Calculations on Ba2YB2O6Cl (P2_1/m, No. 11) with rVV10 yield a theoretical maximum gap around the Fermi energy of 3.950 eV and a theoretical highest occupied to lowest unoccupied eigenvalue gap of 3.950 eV.
Calculations on rocksaline MgMoN2 with DD-r2SCANH yield a theoretical maximum gap around the Fermi energy of 1.249 eV and a theoretical highest occupied to lowest unoccupied eigenvalue gap of 1.249 eV.
Calculations on a substitutional tellurium impurity at the sulfur site (site 4 of 4) in MgPb4S4Se (Cm, No. 8) (1 in 12) with WC yield a theoretical maximum gap around the Fermi energy of 0.520 eV and a theoretical highest occupied to lowest unoccupied eigenvalue gap of 0.520 eV.
Calculations on a neutral cadmium antisite on the zinc site in ordered Cd0.5Zn0.5Se (I-42d, No. 122) (32-atom cell) with M06 yield a theoretical maximum gap around the Fermi energy of 2.221 eV and a theoretical highest occupied to lowest unoccupied eigenvalue gap of 2.221 eV. When undoped Cd0.5Zn0.5Se (alloy, F-43m) is measured, the band gap is 2.1 eV (experimental value quoted from Adachi's 2009 compilation).
Calculations on an isolated sheet of In2Ga4Te5Se with DFT-PBEsol yield a theoretical maximum gap around the Fermi energy of 1.451 eV and a theoretical highest occupied to lowest unoccupied eigenvalue gap of 1.451 eV.
Calculations on a substitutional bismuth impurity at the calcium site in a sheet of CaMgSbI (1 in 8) with DFT-PBEsol (remark: doubtful: the moment doesn't fit the electron count, so bands are partly filled on this k-mesh) yield a theoretical maximum gap around the Fermi energy of 0.933 eV and a theoretical highest occupied to lowest unoccupied eigenvalue gap of 0.000 eV.
With DFT (r2SCAN), we obtain for a neutral zinc antisite on the mercury site (site 2 of 3) in cadmium mercury zinc telluride (CdHg3Zn3Te7) (R3m, No. 160) (42-atom cell) a theoretical maximum gap around the Fermi energy of 0.444 eV and a theoretical highest occupied to lowest unoccupied eigenvalue gap of 0.444 eV.
With r2SCANh, we obtain for Cu2ZnSiS4 (Pc) a theoretical maximum gap around the Fermi energy of 2.931 eV and a theoretical highest occupied to lowest unoccupied eigenvalue gap of 2.931 eV. As measured, Cu2ZnSiS4 (α, orthorhombic) has a band gap of 3.04 eV.
With DD-r2SCANH, we obtain for a neutral oxygen vacancy (site 2 of 8) in ordered Mg0.25Cd0.375Zn0.375O (Pm, No. 6) (32-atom cell) a theoretical maximum gap around the Fermi energy of 2.003 eV and a theoretical highest occupied to lowest unoccupied eigenvalue gap of 2.003 eV.
With HSEsol, we obtain for a substitutional nickel impurity at the gallium site in wurtzite gallium nitride (1 in 18) a theoretical maximum gap around the Fermi energy of 2.259 eV, a theoretical highest occupied to lowest unoccupied eigenvalue gap of 2.259 eV, a total spin magnetic moment of the cell of 3 Bohr magnetons and a largest single-site spin moment (m_max) of 1.879 Bohr magnetons. Experiment gives undoped GaN (2H, P63mc) a band gap of 3.39 eV (300 K).
Calculations on M-type gadolinium tantalate (C2/c, No. 15) with HISS yield a theoretical maximum gap around the Fermi energy of 6.366 eV, a theoretical highest occupied to lowest unoccupied eigenvalue gap of 6.366 eV and a largest single-site spin moment (m_max) of 6.934 Bohr magnetons.
Calculations on a substitutional fluorine impurity at the oxygen site (next to 4 Mg and 2 Ni) in magnesium nickel oxide (MgNiO2) (Pmmm, No. 47) (1 in 24) with DFT-PBEsol yield a theoretical maximum gap around the Fermi energy of 0.719 eV and a theoretical highest occupied to lowest unoccupied eigenvalue gap of 0.000 eV.